{"formula": "Hg3 S1 Se2", "sg": "Cm", "xc": "HSE06", "calculated gap between filled and empty levels [eV]": 0.077}
{"formula": "S1 Sb1 Sc4 Te3", "sg": "Cm", "xc": "PBEsol", "density of states within about 0.4 eV of the Fermi level [states/eV per atom]": 0.320, "energy of mixing from Sc4SbTe4 and Sc4SbS4 in the C2/m structure [meV/atom]": 14.19}
{"formula": "scheelite-type CaMoO₄", "sg": "I4₁/a", "case": "Lu incorporated on the Mo sublattice (LuMo), 1 of 8 replaced", "xc": "HSE06", "calculated widest gap near the Fermi level [eV]": 2.374, "calculated gap between filled and empty levels [eV]": 0.986, "net spin moment of the cell [μB]": 3, "largest spin moment on one atom [μB]": 0.596, "measured": "undoped CaMoO4 (tetragonal scheelite, I41/a): band gap 3.79 eV (powder, UV-vis diffuse reflectance)"}
{"formula": "Hf5Ru4In", "sg": "P4/mmm", "xc": "SCAN+rVV10", "remark": "doubtful: it includes the strain energy of another functional's geometry", "formation energy [eV per atom]": -0.78}